| Crystal | Space group | Method | Remark | Result | expt. |
|---|---|---|---|---|---|
| AgScTi₂Te₆ (silver scandium titanium telluride) | P3̄1m | r2SCAN+rVV10 | - | shear modulus 21 GPa; Young's modulus 54 GPa | - |
| Ca₃PBr₃ | Pm3̄m | r2SCAN+rVV10 | - | formation energy -2.0 eV per atom | - |
| Fe₃Cr₃O₈ (iron chromium oxide) | R3̄m | r2SCAN | - | formation energy -2.0 eV per atom | - |
| rubidium fluoride | Amm2 | HSE06 | - | theoretical least direct gap 7.84 eV | RbF (NaCl structure, Fm-3m): band gap 10.3 eV |
| stannite copper manganese tin selenide | I4̄2m | HSE06 | - | theoretical band gap 1.0 eV | Cu2MnSnSe4 (kesterite, I-4): band gap 0.88 eV (direct) |
| PbReO₃ (lead rhenium oxide) | Pm3̄m | r2SCAN linear response | - | magnon bandwidth by linear response 295 meV; Curie-Weiss temperature by linear response -1128 K; magnon speed by linear response 101.7 km/s | - |
| ordered Mg₁.₅Zn₁.₅N₂ | Pa3̄ | HSE06 | - | theoretical band gap 2.0 eV | - |
| Rb2Pb3O7 | C2 | r2SCAN+rVV10 | - | density 7.92 g/cm³; cohesive energy 3.83 eV/atom | - |
| Y2CuTe3I | P3m1 | r2SCAN+rVV10 | - | volume 32 Å³ per atom | - |
| Ta₂Ir₂InSb (tantalum iridium indium antimonide) | I4̄2d | PBE | - | volume 20 Å³ per atom | - |
| Cs2HgI4 | Pnma | r2SCAN+rVV10 | - | volume 48 Å³ per atom | Cs2HgI4 (P21): volume 50.80 Å³/atom (diffraction) |
| Ba₂PbTiO₆ (barium lead titanium oxide) | Amm2 | r2SCANh | - | magnetic moment 0.0 μB per atom | - |
| Sc-Mn compound ScMn₂ | Ama2 | r2SCAN | - | bulk modulus 65 GPa | - |
| Ca2MgTeO6 | P21/c | DD-r2SCANH with spin-orbit coupling | - | excess of the least direct gap over the band gap by DD-r2SCANH 0.15 eV | - |
| Fe-Co-Pt compound FeCoPt | I4mm | r2SCAN | - | magnetic moment 1.8 μB per atom | - |
| MnFeCl4 | R-3m | r2SCAN+U+rVV10 | the magnetic order is undecided | largest atomic moment 4.49 μB; magnetisation 0.09 T; lead of parallel spins over the best other order -1 meV per magnetic atom | - |
| TcO(SO4)·H2O | P-1 | r2SCAN | - | volume 12 Å³ per atom | - |
| CuGe₄P₃ | Pc | HSE06 | - | theoretical band gap 0.6 eV | - |
| SrGaPbH (strontium gallium lead hydride) | P3m1 | r2SCAN | - | formation energy -0.5 eV per atom | - |
| Ni₂SBr₂ | P3̄m1 | r2SCAN+rVV10 | - | formation energy -0.6 eV per atom | - |
| YNiO3 | Pnma | r2SCAN | - | largest atomic moment 1.32 μB; magnetisation 0.22 T; lead of parallel spins over the best other order 36 meV per magnetic atom | YNiO3 (monoclinic perovskite, P21/c): ordered moment 1.4 μB (for Ni, Ni2+ site of charge-disproportionated structure) |
| potassium lutetium tetrafluoride | P2₁/m | HSE06 | - | theoretical band gap 9.3 eV | - |
| Rb₂BiCuCl₆ (rubidium bismuth copper chloride) | I4/m | HSEsol | - | theoretical least direct gap 3.23 eV; density 4.02 g/cm³; energy above competing phases 26 meV/atom | - |
| Sc₂Sb (scandium antimonide) | P4/nmm | r2SCAN+rVV10 | the magnetic order is undecided | magnetic moment 0.1 μB per atom | - |
| LaMnBiO (lanthanum manganese bismuth oxide) | P4/nmm | r2SCAN+rVV10 | - | density 7.86 g/cm³; energy above competing phases -41 meV/atom; cohesive energy 5.18 eV/atom | - |
| Gd2ZnTiO6 | P21/c | r2SCAN | - | shear modulus 77 GPa; Young's modulus 202 GPa | - |
| Ag₅O(SO₄)₂ | Imm2 | r2SCAN | the magnetic order is undecided | magnetic moment 0.0 μB per atom | - |
| K2ReI6 | P4/mnc | r2SCAN+rVV10 | - | formation energy -0.8 eV per atom | - |
| Y2Co3Ni | R-3m | r2SCAN | - | density 7.38 g/cm³; energy above competing phases 33 meV/atom; cohesive energy 4.69 eV/atom; states at Fermi level 0.30 per eV per atom | - |
| Cs2SrF4 | I4/mmm | r2SCAN0 | - | magnetic moment 0.0 μB per atom | - |
| Cs₂PbPdBr₆ (cesium lead palladium bromide) | Fm3̄m | r2SCAN+rVV10 | - | magnetic moment 0.0 μB per atom | - |
| Mn₄FeH₃ (manganese iron hydride) | C2/m | r2SCAN | - | magnetic moment 0.0 μB per atom | - |